r2SCAN predicts that Zn5S2Se2Te (100) [Imm2] (6.0 Å thick film) has a computed band gap of 1.91 eV.
r2SCAN+D3(BJ) predicts that the (0001) surface of Li2MgPb [P63/mmc] (4.3 Å film) has a computed band gap of 0.56 eV.
PBEsol gives a sheet of Nb2S2TeSe a computed band gap of 0.00 eV.
PBE predicts that KMg2AsS [I-4m2] has a computed band gap of 1.03 eV.
Measurements on Mg0.25Zn0.75O (alloy, wurtzite, P63mc) find a band gap of 3.8 eV (film, 300 K, optical absorption). HSE06@PBE predicts that MgZn3O4 [Amm2] has a computed band gap of 3.01 eV.
Measurements on bulk YNbO4 (C2/c) find a band gap of 4.1 eV (powder, absorption edge and luminescence excitation). PBEsol predicts that YNbO4 (001) [P2/c] (10.5 Å thick film) has a computed band gap of 3.50 eV.
r2SCAN+D3(BJ) predicts that a sheet of HfVS4 [C2/m] (1-layer) has a computed band gap of 0.00 eV.
HSE06@PBE gives Ga2Al3P2As3 [Cm] a computed band gap of 2.12 eV.
Experiment gives bulk Ga0.25Al0.75As (alloy, F-43m) a band gap of 2.0 eV (300 K, indirect, Schottky barrier photoresponse). PBE predicts that the (010) surface of GaAl3As4 [Cm] (9.9 Å film) has a computed band gap of 1.47 eV.
HSE06@PBE predicts that Al2AsSb (11-20) [P3m1] (4.2 Å thick film) has a computed band gap of 2.33 eV.
optB88-vdW gives a sheet of W2MoS6 [Cm] (1-layer) a computed band gap of 1.86 eV.
PBE+D3(BJ) predicts that a sheet of brucite MgH2O2 [P-3m1] (3 layers) has a computed band gap of 3.43 eV.
In the lab, LaLuO3 (Pnma) shows an optical gap of 5.6 eV (at an unstated temperature, on a single crystal). PBE predicts that LaLuO3 (11-20) [P3m1] (5.6 Å thick film) has a computed band gap of 2.64 eV.
As measured, bulk Cu (Fm-3m) has a band gap of 0 eV (a metal, no gap). PBEsol+D3 predicts that face-centered cubic Cu (111) (6.3 Å thick film) has a computed band gap of 0.00 eV.
Experiment gives bulk PdTe2 (C6, P-3m1) a band gap of 0 eV (a metal, no gap). LDA gives PdTe2 (10-10) [P-3m1] (7.1 Å thick film) a computed band gap of 0.00 eV.
PBEsol predicts that NaAgCl2 [P4/mmm] has a computed band gap of 1.15 eV.
PBE predicts that a sheet of Bi2Sb2TeSe5 has a computed band gap of 0.67 eV.
HSE06 predicts that the (100) surface of Sr2HfZrO6 [I4/m] (5.7 Å film) has a computed band gap of 4.93 eV.
PBE gives the (11-20) surface of CuInPI [R3m] (14.5 Å film) a computed band gap of 0.93 eV.
In the lab, WMoS2Se2 (alloy, P63/mmc) shows an optical gap of 1.74 eV (nanostructure, UV-Vis absorbance). HSE06@PBE predicts that WMoS2Se2 [Pm] has a computed band gap of 1.23 eV.
HSE06@PBE gives Te5Se (100) [C2] (17.5 Å thick film) a computed band gap of 0.71 eV.
In experiments on bulk BiPO4 (phase not stated), the band gap is 3.7 eV. HSE06@PBE gives BiPO4 (001) [Cmcm] (14.4 Å thick film) a computed band gap of 5.31 eV.
Experimentally, bulk CdO (Fm-3m) has an optical gap of 2.3 eV. HSEsol predicts that wurtzite CdO (11-20) [P63mc] (3.6 Å thick film) has a computed band gap of 2.38 eV.
LDA gives HfZr2VSe8 [C2/m] a computed band gap of 0.00 eV.
HSE06@PBE gives a sheet of InGaSe2 [Cm] (layer count 2) a computed band gap of 1.82 eV.
HSE06@PBE gives Al2PAs (11-20) [R3m] (9.9 Å thick film) a computed band gap of 1.50 eV.
As measured, Lu2S3 (R-3c) has a band gap of 3.2 eV. HSE06@PBE gives Lu2S3 [R-3c] a computed band gap of 3.56 eV.
HSE06@PBE gives Sr3As4 [Fdd2] a computed band gap of 1.16 eV.
PBE predicts that Sc4Sb3AsSe8Te4 [R3m] has a computed band gap of 0.49 eV.
PBEsol gives half-Heusler TiPtGe [F-43m] a computed band gap of 0.89 eV.
r2SCAN0 gives Na2LiN3O6 [Imm2] a computed band gap of 5.14 eV.
PBEsol predicts that orthorhombic SrZrO3 (100) [Pnma] (11.8 Å thick film) has a computed band gap of 3.58 eV.